Compound & Space group & Case & Functional & Remark & Mean atomic volume [A^3/atom] & expt. \\
\hline
hexagonal LiH & P6$_3$/mmc, hexagonal & - & optB88-vdW & - & 9.6 & LiH (Fm-3m): volume 8.45 Å³/atom (diffraction) \\
hexagonal NiTa$_6$As$_2$ & P$\bar{6}$2m, hexagonal & - & PBEsol & - & 16.1 & - \\
orthorhombic RhSr$_2$CdO$_5$ & Immm, orthorhombic & - & PET-MAD-S 1.6 (machine-learned potential) & - & 14.2 & - \\
orthorhombic Ga$_2$STe$_2$ & Imm2, orthorhombic & (100)-plane biaxial strain: -0.75% & PET-OMAD-S+D3(BJ) (machine-learned potential) & - & 25.6 & - \\
Zr2SnC MAX phase & P63/mmc & - & r2SCAN & - & 18.1 & - \\
delafossite CuYO$_2$ & R$\bar{3}$m, rhombohedral & (10$\bar{1}$0)-plane biaxial strain: +1.2% & r2SCAN & - & 15.6 & - \\
monoclinic Cu$_3$Ag & C2/m, monoclinic & (001)-plane biaxial strain: +2.4% & EAM (force field) & - & 13.5 & - \\
LiZn2ScO4 & Aem2 & - & MACE-MPA-0 (machine-learned potential) & - & 12.5 & - \\
monoclinic CuLa$_4$O$_7$ & C2/m, monoclinic & - & PBEsol & - & 14.8 & - \\
orthorhombic Ir$_2$NbYSb$_2$ & Pmn2$_1$, orthorhombic & - & r2SCAN & - & 21.5 & - \\
trigonal Mn$_4$WV & P$\bar{3}$m1, trigonal & - & HSE06 & - & 11.6 & - \\
monoclinic Ga$_4$NAs$_3$ & Cm, monoclinic & - & GFN1-xTB (tight binding) & - & 20.8 & - \\
monoclinic Pb$_3$Rb$_2$Te$_5$ & C2/m, monoclinic & - & PET-MAD-S 1.6 (machine-learned potential) & - & 40.5 & - \\
orthorhombic AlGa$_6$PSb$_6$ & Imm2, orthorhombic & (001)-plane biaxial strain: -2% & r2SCAN+rVV10 & - & 26.5 & - \\
GaAlN2 & P-3m1 & - & MACE-MPA-0+D3(BJ) (machine-learned potential) & - & 10.4 & - \\
monoclinic AgCNS & - & - & PBEsol & doubtful: it relaxed to a cell whose proportions differ from the given one's by over 8% & 17.3 & volume 18.00 Å³/atom (293 K, diffraction) \\